Nb₄SnC₂P (space group P6̄m2); PET-MAD-S 1.6 (machine-learned potential); lowest zone-center optical phonon frequency (negative if imaginary) 76.12 cm-1
gamma-TaNO, -3% uniaxial strain along [001]; r²SCAN; lowest zone-center optical phonon frequency (negative if imaginary) 56.61 cm-1; mean high-frequency relative permittivity 6.763; zero-frequency electronic refractive index (directional average) 2.601
TiO (space group P-62m), +1.5% biaxial strain in the (0001) plane; GFN1-xTB (tight binding); lowest zone-center optical phonon frequency (negative if imaginary) 149.0 cm-1
Na3Ag3Sb2 (space group R-3m); GGA-PBEsol; lowest zone-center optical phonon frequency (negative if imaginary) 43.37 cm-1
Zr3S3SeTe2 (space group Cm), -1.5% biaxial strain in the (001) plane; rVV10; lowest zone-center optical phonon frequency (negative if imaginary) 32.24 cm-1
LuSbO₄ (space group I4₁/a); GGA-PBEsol; lowest zone-center optical phonon frequency (negative if imaginary) 40.04 cm-1; mean high-frequency relative permittivity 4.818; zero-frequency electronic refractive index (directional average) 2.195; birefringence n_∥ − n_⊥ relative to the optic axis -0.055
ZrPt₂SSe₅ (space group P3m1), +1.5% uniaxial strain along [0001]; rVV10; lowest zone-center optical phonon frequency (negative if imaginary) 23.28 cm-1
BaSrPtGa (space group R3m), at 2 GPa; GGA-PBEsol; lowest zone-center optical phonon frequency (negative if imaginary) 62.84 cm-1
B₅N₂P₂As (space group I4̄m2), at 7.5 GPa; GFN1-xTB (tight binding); lowest zone-center optical phonon frequency (negative if imaginary) 170.4 cm-1
Na₂YAgI₅Br (space group P1); HSE; lowest zone-center optical phonon frequency (negative if imaginary) 25.09 cm-1
scheelite-type CaMoO4 (space group I41/a); r²SCAN; lowest zone-center optical phonon frequency (negative if imaginary) 113.4 cm-1
Tl₂Ga₂S₃Te (space group P3m1), at 2 GPa; LDA; lowest zone-center optical phonon frequency (negative if imaginary) 21.27 cm-1
Cs2TeO4 (space group I-42m); LDA; lowest zone-center optical phonon frequency (negative if imaginary) 26.10 cm-1; mean high-frequency relative permittivity 2.288; zero-frequency electronic refractive index (directional average) 1.512; birefringence n_∥ − n_⊥ relative to the optic axis -0.016
zinc-blende ZnS (space group F4̄3m), -1% uniaxial strain along [001]; r2SCAN+D4; lowest zone-center optical phonon frequency (negative if imaginary) 278.6 cm-1; mean high-frequency relative permittivity 5.434; zero-frequency electronic refractive index (directional average) 2.331; birefringence n_∥ − n_⊥ relative to the optic axis -0.011; vs expt.: unstrained ZnS (F-43m): electronic permittivity 5.13; unstrained ZnS (wurtzite, P63mc): size of the birefringence 0.004 (single crystal, at 1400 nm); unstrained ZnS (zincblende, F-43m): refractive index 2.4 (300 K)
PbSi5 (space group C2/m); PET-OMAD-S (machine-learned potential); lowest zone-center optical phonon frequency (negative if imaginary) 36.62 cm-1
L12 MnNi₃ (space group Pm3̄m), +1% uniaxial strain along [001]; HISS (remark: doubtful: the run may have ended in a false, metastable or unconverged electronic or spin state); lowest zone-center optical phonon frequency (negative if imaginary) 211.7 cm-1